DFT results

PBEsol+D3 predicts that Ga2AlN3 in Cm (+0.75% biaxial strain in the (001) plane) has a calculated minimum direct band gap of 2.387 eV. Measurements on Ga2AlN3 (alloy, P63mc) find a band gap of 4.09 eV (film, photoluminescence peak).